{"formula": "MoVCrO7", "sg": "P-1", "xc": "r²SCAN+U", "ρ [g/cm³]": 3.70, "signed distance to the hull of all other phases (positive above) [meV/atom]": 5}
{"formula": "Ge3Sb4O12(110)", "sg": "I-43d", "xc": "r²SCAN+rVV10", "χ (semilocal DFT) [eV]": 2.75, "ionization potential (semilocal DFT) [eV]": 6.68}
{"formula": "Al3Rh2Sr", "sg": "Cmcm", "xc": "r²SCAN", "V/N [Å3/atom]": 19}
{"formula": "orthorhombic ZnSnN2", "sg": "Pna21", "case": "(320) surface", "xc": "r²SCAN", "remark": "may be polar", "surface formation energy [J/m^2]": 1.7}
{"formula": "C3H3O3N7", "sg": "P-1", "xc": "r²SCAN+rVV10", "V/N [Å3/atom]": 10, "experiment": "volume 10.86 Å³/atom (150 K, diffraction)"}
{"formula": "CaAs2P(1-10)", "sg": "P-1", "xc": "r²SCAN+rVV10", "WF [eV]": 5.0}
{"formula": "CrFeY2O6", "sg": "P21/c", "xc": "HSE", "calculated band gap [eV]": 3.0}
{"formula": "Sn2BF7(102)", "sg": "Pnma", "xc": "r²SCAN+rVV10", "surface formation energy [J/m^2]": 0.2}
{"formula": "Ga3O3N", "sg": "Ima2", "xc": "HSE", "calculated minimum direct band gap [eV]": 2.53, "calculated E_g (with SOC) [eV]": 2.53}
{"formula": "AgCd2InS4", "sg": "Cm", "xc": "HSE", "calculated minimum direct band gap [eV]": 1.24}
{"formula": "MoSmO4Cl", "sg": "C2/m", "xc": "HSE", "remark": "4f levels left out", "calculated band gap [eV]": 3.9}
{"formula": "V3Ni3Li4Sb2O16", "sg": "Cm", "xc": "r²SCAN+U", "remark": "the magnetic order is undecided", "magnetization M [μB/atom]": 0.0}